Co [Fm-3m, No. 225] / r2SCAN / density of states N(E) averaged over approximately EF ± 0.2 eV 0.659 states/eV per atom / Fermi velocity averaged over the Fermi surface 5.419 10⁵ m/s / spin polarization near EF -60.55 % / maximum site-projected spin moment 1.965 μ_B [experiment: Co (cubic close-packed (fcc), nanocrystalline, Fm-3m): ordered moment = 1.8 μB (film, 21.6 nm, for Co, 300 K, SQUID magnetometry)]
hafnium nitride Hf2N [P42/mnm, No. 136] / r2SCAN / density of states N(E) averaged over approximately EF ± 0.2 eV 0.402 states/eV per atom
zinc iron silicide Zn2FeSi [Fm-3m, No. 225], lattice parameters set to Co2FeSi values / LDA / density of states N(E) averaged over approximately EF ± 0.2 eV 0.665 states/eV per atom / Fermi velocity averaged over the Fermi surface 3.990 10⁵ m/s / maximum site-projected spin moment 0.000 μ_B
tungsten tantalum sulfide WTaS4 [P-6m2, No. 187] / PBEsol / density of states N(E) averaged over approximately EF ± 0.2 eV 0.388 states/eV per atom
hexagonal close-packed Zr, +2% biaxial strain parallel to (10-10) / PBE / density of states N(E) averaged over approximately EF ± 0.2 eV 1.102 states/eV per atom / Fermi velocity averaged over the Fermi surface 3.155 10⁵ m/s / total energy per atom referenced to zero strain 9.549 meV/atom / mean in-plane normal stress in the tension-positive convention 3.163 GPa
RuNiCuAl3 intermetallic [P3m1, No. 156] / PBE / density of states N(E) averaged over approximately EF ± 0.2 eV 0.513 states/eV per atom
simple cubic Sn / MS2 / density of states N(E) averaged over approximately EF ± 0.2 eV 0.591 states/eV per atom
silver gold indium oxide AgAuIn2O4 [P-6m2, No. 187] / RPBE (remark: doubtful) / density of states N(E) averaged over approximately EF ± 0.2 eV 0.059 states/eV per atom